First-principles data

## Ag2WO4 (P-1)
HSE06 hybrid DFT results
theoretical least direct gap: 3.07 eV
theoretical band gap with spin-orbit coupling: 2.97 eV
experiment: Ag2WO4 (Fd-3m): band gap = 3.21 eV (powder, diffuse reflectance)

## Cu2HgSiTe3S (Cm)
HSE06 hybrid DFT results
theoretical least direct gap: 0.91 eV

## CdCu2Se3SiTe (Cm, #8)
HSE06 hybrid DFT results
theoretical least direct gap: 1.42 eV

## La2CdSe4 (Fd-3m)
HSE06 hybrid DFT results
theoretical least direct gap: 1.43 eV
theoretical band gap with spin-orbit coupling: 1.29 eV

## CH5PO3N2 (P-1, #2)
HSE06+D3 results
theoretical least direct gap: 5.93 eV
density: 1.88 g/cm³
energy above competing phases: 102 meV/atom

## cesium neodymium sulfide CsNdS2 (P63/mmc, #194)
HSE06 hybrid DFT results
remark: 4f levels left out
theoretical least direct gap: 3.54 eV
theoretical band gap with spin-orbit coupling: 3.05 eV

## Ba3CdMg8O32P8 (P-3, #147)
r²SCAN0 results
theoretical least direct gap: 7.60 eV
density: 3.38 g/cm³
energy above competing phases: 22 meV/atom

## Mg4TeSe2S (R3m)
HSE06 hybrid DFT results
theoretical least direct gap: 1.89 eV
theoretical band gap with spin-orbit coupling: 0.75 eV